Q: What does SG4 give for Ag<sub>2</sub>HgGeSe<sub>2</sub>Te<sub>2</sub> in Fmm2, orthorhombic (+3% uniaxial strain along [100])?
A: The cell volume per atom is 28.7 Å³ per atom.

Q: What does GFN1-xTB (tight binding) give for B<sub>4</sub>N<sub>3</sub>P in Cm, monoclinic (-0.5% biaxial strain in the (001) plane)?
A: The cell volume per atom is 7.3 Å³ per atom.

Task: estimate the B1WC result for AlN in Fm-3m, cubic.
Answer: cell volume per atom 8.1 Å³ per atom
As measured, AlN (P63mc) has a volume of 10.43 Å³/atom (diffraction).

Task: estimate the DFT (r2SCAN) result for RbKS<sub>5</sub> in Cm, monoclinic (at 1.5 GPa).
Answer: cell volume per atom 27.4 Å³ per atom

Task: estimate the vdW-DF-cx result for InZn<sub>2</sub> in C2/m, monoclinic.
Answer: cell volume per atom 18.2 Å³ per atom

Task: estimate the PET-OMat-S (machine-learned potential) result for Ba<sub>2</sub>ScAsO<sub>6</sub> in Fm-3m, cubic.
Answer: cell volume per atom 13.3 Å³ per atom

Q: What does SevenNet-l3i5 (machine-learned potential) give for AgAuCu2Sn8 in I4/mmm?
A: The cell volume per atom is 24.6 Å³ per atom.

Task: estimate the PBEsol+D3(BJ) result for AgAlSe<sub>2</sub> in P-4m2, tetragonal (+1.5% biaxial strain in the (001) plane).
Answer: cell volume per atom 23.6 Å³ per atom
In experiments on unstrained AgAlSe2 (I-42d), the volume is 23.83 Å³/atom (diffraction).

Q: What does AM05 give for La2NiIr in Cm?
A: The cell volume per atom is 26.9 Å³ per atom.

Q: What does vdW-DF2 give for ordered Sn<sub>0.125</sub>Ge<sub>0.125</sub>Si<sub>0.75</sub> in Pmm2, orthorhombic?
A: The cell volume per atom is 23.7 Å³ per atom.

Q: What does DFT (PBEsol) give for ordered Ga<sub>0.5</sub>Al<sub>0.5</sub>Sb in R3m, rhombohedral (+2.4% biaxial strain in the (0001) plane)?
A: The cell volume per atom is 29.8 Å³ per atom.

Task: estimate the EAM (force field) result for AuAg<sub>3</sub> in P-6m2, hexagonal.
Answer: cell volume per atom 17.0 Å³ per atom

Q: What does PET-OMat-S (machine-learned potential) give for Ir<sub>7</sub>Rh in Fm-3m, cubic?
A: The cell volume per atom is 14.4 Å³ per atom.

Q: What does PET-OMat-S (machine-learned potential) give for ordered Ge<sub>0.5</sub>Si<sub>0.5</sub>C in R3m, rhombohedral?
A: The cell volume per atom is 11.8 Å³ per atom.

Q: What does LAK give for Ti3Rh in Pm-3n?
A: The cell volume per atom is 16.3 Å³ per atom.

Task: estimate the GAM result for Ti6Zn2C in P-62m.
Answer: cell volume per atom 15.0 Å³ per atom

Q: What does r²SCAN+rVV10 give for YPtAuAg in I-4m2, tetragonal (+0.5% uniaxial strain along [001])?
A: The cell volume per atom is 18.4 Å³ per atom.

Q: What does DFT (PBEsol) give for CuAuO2 in R-3m?
A: The cell volume per atom is 14.0 Å³ per atom.

Task: estimate the DFT (r2SCAN) result for Mg<sub>2</sub>CdSe<sub>3</sub> in Cmc2<sub>1</sub>, orthorhombic.
Answer: cell volume per atom 27.1 Å³ per atom

Task: estimate the optPBE-vdW result for CsMgAgO<sub>2</sub> in Cmme, orthorhombic.
Answer: cell volume per atom 19.9 Å³ per atom

Task: estimate the DFT (r2SCAN) result for HgBe4S5 in I-4m2 (-2% uniaxial strain along [110]).
Answer: cell volume per atom 16.2 Å³ per atom

Q: What does vdW-DF-cx give for TaW3 in Cmcm?
A: The cell volume per atom is 16.3 Å³ per atom.

Task: estimate the PET-MAD-S 1.6 (machine-learned potential) result for Sr<sub>2</sub>AuP in Fm-3m, cubic.
Answer: cell volume per atom 26.4 Å³ per atom

Q: What does DFT (PBEsol) give for ordered Sc<sub>0.75</sub>Al<sub>0.25</sub>N in R-3m, rhombohedral?
A: The cell volume per atom is 10.4 Å³ per atom.